First-principles data

Compound; Symmetry; Case; measured; Method; Remark; Result
zinc-blende HgSe; F-43m; -; volume 28.07 Å³/atom (diffraction); DFT-r2SCAN; -; cell volume per atom 30 Å³ per atom
Ti₃Ag; Pm3̄m; -; -; DFT-r2SCAN; without LO-TO splitting; ω_max(Γ) 242 1/cm
NbMo₂Pt₂Ga₆; Cm; cell parameters taken from NbMo₂Pt₂Al₆; -; DFT-r2SCAN; -; density of states N(E) averaged over approximately E_F ± 0.4 eV 0.546 states/eV per atom
Ni₃Ag₂IrCu₉; Cm; -; -; DFT-HSE06; -; "density of states N(E) averaged over approximately E_F ± 0.4 eV 0.272 states/eV per atom; spin polarization P close to the Fermi level -7.66 %; largest single-site spin moment (m_max) 0.928 μ_B"
Hf₂SnSSe₅; P3m1; (0001) in-plane biaxial strain of +2%; -; HSE06+D3; -; strain perpendicular to the (0001) plane -0.984 %
InAgO; Cmme; at 2.5 gigapascals; -; DFT (LDA); -; density of states N(E) averaged over approximately E_F ± 0.4 eV 0.135 states/eV per atom
CaIrInSn; Cmc2₁; at 2 gigapascals; -; DFT-PBEsol; -; cell volume per atom 21 Å³ per atom
KBiSSe; R3m; R3m-type order, 50% pairs of dissimilar atoms; -; DFT-r2SCAN; -; "hole conductivity effective mass (directional harmonic mean) 1.558 m_e; relative energy vs. the R3m ordering with 33% heteroatomic pairs 0.518 meV/atom"
CTe14; R-3m; -; -; HSE06+D3; -; average electron effective mass 0.27 m_e
RuNi3Si2; P-6m2; -; -; DFT-r2SCAN; -; "density 8.027 g/cm3; average distance from each atom to its closest neighbor 2.340 angstrom; lattice constant a 3.994 angstrom; c-axis lattice parameter 4.991 angstrom; mean distance between the ruthenium site and the 11 closest atoms 2.524 angstrom"
Li₂AgP; Cmcm; -; -; DFT-r2SCAN; -; ΔE_f -0.5 eV atom⁻¹
CsCl-type RhIn; Pm3̄m; -; -; r2SCAN+rVV10; -; "density of states N(E) averaged over approximately E_F ± 0.2 eV 0.580 states/eV per atom; mean Fermi velocity ⟨v_F⟩ 3.909 10⁵ m/s"